Computed values

With evGW0@PBEsol, we obtain for LaYCN2O2 [P3m1] (pressurized to 5 GPa) a calculated smallest direct gap of 5.620 eV.
With MS1, we obtain for BeTe [Fm-3m] a density of states N(E) averaged over approximately E_F ± 0.2 eV of 0.298 states/eV per atom, a Fermi-surface average of v_F of 7.262 10⁵ m/s and a relative energy vs. the sphalerite-type polymorph of 578.3 meV atom⁻¹.
Calculations on SnFe3Ge2 [P6/mmm] with r2SCAN+rVV10 yield a volume of 15.5 Å³/atom.
With optB86b-vdW, we obtain for TaNbCo4B4 [Cmmm] a volume of 9.6 Å³/atom.
Calculations on V2Ag5Au3 [Amm2] with PBEsol (remark: doubtful) yield a spin polarisation in the vicinity of the Fermi level of -0.30 %, a G_VRH of 42.78 GPa, a Hill Young's modulus E_H of 116.4 GPa, a Poisson's ratio ν_H in the Hill approximation of 0.360, a longitudinal sound speed in the polycrystalline material of 3.931 km/s and a shear sound speed (polycrystalline) of 1.836 km/s.
Calculations on TaSi3Ge4 [R3m] with PBEsol yield a density of states N(E) averaged over approximately E_F ± 0.2 eV of 0.538 states/eV per atom.
With r2SCAN+rVV10, we obtain for W2TiMoS8 [Pmm2] a density of states N(E) averaged over approximately E_F ± 0.4 eV of 0.252 states/eV per atom.
With r2SCAN+rVV10, we obtain for Nb3Cu [Cmmm] (in the Nb3Pd lattice) a density of states N(E) averaged over approximately E_F ± 0.2 eV of 0.840 states/eV per atom and a Fermi-surface average of v_F of 4.280 10⁵ m/s.
With HSE06, we obtain for W2CrFe [Fm-3m] (on the lattice of Ta2CrFe) a calculated band gap of 0.00 eV.
With PBEsol, we obtain for BaPb3F8 [Pm-3m] a B_0 of 72 GPa.
Calculations on PbZn3Se2Te2 [R3m] with r2SCAN+rVV10 yield a conduction-band effective mass of 0.51 m₀.
With r2SCAN, we obtain for NiCd2Zn3O6 [R3] a net magnetic moment μ of 0.17 μ_B/atom.
With PBEsol, we obtain for BaNi3Ag2 [P6/mmm] an elastic constant C33 of 201.9 GPa, an elastic constant C44 of 45.10 GPa, a Poisson's ratio ν_H in the Hill approximation of 0.310, a longitudinal sound speed in the polycrystalline material of 4.325 km/s, a shear sound speed (polycrystalline) of 2.270 km/s and a θ_D^el of 292.7 K.
With LDA, we obtain for Ag4Hg2Si2Te5Se3 [P1] (remark: doubtful: it includes the strain energy of another functional's geometry) a ΔE_f of -0.10 eV atom⁻¹.
Calculations on SrPtCu4 [P-6m2] with r2SCAN yield a volume of 16.2 Å³/atom.
Calculations on Hf2InAlC [P4/mmm] with r2SCAN yield a density of states N(E) averaged over approximately E_F ± 0.2 eV of 0.539 states/eV per atom, an intraband plasma frequency ω_p (isotropic average) of 4.922 eV, a free-carrier plasma energy in the ab plane of 4.796 eV, an intraband plasma energy for polarisation parallel to the c axis of 5.164 eV, an orientationally averaged ρλ figure of merit of 11.80 10⁻¹⁶ Ω m² and an in-plane ρ_0 × λ (⊥ c) of 12.83 10⁻¹⁶ Ω m².
Measurements on IrO2 (rutile, P42/mnm) find a highest zone-centre phonon of 752 cm⁻¹ (Raman scattering). Calculations on pyrite iridium oxide with PBEsol (remark: without LO-TO splitting) yield a highest optical phonon frequency at Γ of 701 1/cm.
With HSE06, we obtain for SrCo2CuO4 [P4/mmm] (remark: doubtful: the cell isn't fully relaxed) a ΔE_f of -1.56 eV atom⁻¹.
Experimentally, unstrained ZnIn2Se4 (I-4) has a volume of 26.60 Å³/atom (diffraction). With HISS, we obtain for zinc indium selenide [P-42m] (under biaxial strain of -2% in the (001) plane) a volume of 26.6 Å³/atom.
With r2SCAN+D3(BJ), we obtain for CaSn2Sb [P4/mmm] (under biaxial strain of -3% in the (001) plane) (remark: doubtful) a Fermi-surface average of v_F of 8.183 10⁵ m/s and an E_strain of 12.94 meV atom⁻¹.
With PBEsol, we obtain for InRh2Si [P4/mmm] a calculated band gap of 0.00 eV.
With optB88-vdW, we obtain for YPd2Ge2 [I4/mmm] a lowest zone-center optical phonon frequency (negative if imaginary) of 54.79 1/cm.
Calculations on La3LuCu4O4 [I4mm] with r2SCAN+D3(BJ) yield a density of states N(E) averaged over approximately E_F ± 0.4 eV of 0.199 states/eV per atom.
With r2SCAN, we obtain for MnFe2Ni3 [P4/mmm] a ΔE_f of -0.08 eV atom⁻¹.
Calculations on Pd2CuSn4 [R-3m] (at 3 GPa) with r2SCAN yield a volumetric strain of -2.968 %.
With r2SCAN, we obtain for sodium aluminum hydride [Cmcm] a total (electronic + ionic) dielectric constant of 6.3.
Calculations on Zn2YSnN [P4/mmm] (in the Mg2YSnN lattice) with PBEsol yield a density of states N(E) averaged over approximately E_F ± 0.2 eV of 0.171 states/eV per atom, an intraband plasma frequency ω_p (isotropic average) of 3.617 eV, a free-carrier plasma energy in the ab plane of 3.982 eV, an intraband plasma energy for polarisation parallel to the c axis of 2.744 eV, an orientationally averaged ρλ figure of merit of 30.04 10⁻¹⁶ Ω m² and an in-plane ρ_0 × λ (⊥ c) of 25.67 10⁻¹⁶ Ω m².
Experiment gives Co2MnSn (Fm-3m) a volume of 13.57 Å³/atom (diffraction). Calculations on Co2MnSn [Fm-3m] with r2SCAN yield a volume of 13.2 Å³/atom.
Calculations on NbSbP2O10 [P4mm] (under biaxial strain of -0.8% in the (001) plane) with HISS+SOC yield a calculated smallest direct gap of 4.659 eV.
Calculations on Ta2ZrWC3 [R3m] (on the lattice of Ta2NbWC3) with OFR2 yield a density of states N(E) averaged over approximately E_F ± 0.2 eV of 0.427 states/eV per atom.
With PET-OMAD-S (machine-learned potential), we obtain for In2VAsO8 [Amm2] a shear sound speed (polycrystalline) of 2.877 km/s and a θ_D^el of 400.7 K.
With PBEsol, we obtain for Al3NAs2 [I-4m2] (pressurized to 12 GPa) a lowest zone-center optical phonon frequency (negative if imaginary) of 56.43 1/cm, a lattice thermal conductivity (κ_xx + κ_yy + κ_zz)/3 at 300 K of 8.748 W/(m·K), a κ_L (⊥ c, 300 K) of 11.28 W/(m·K) and an average κ_L at 300 K (isotopically pure) of 8.749 W/(m·K).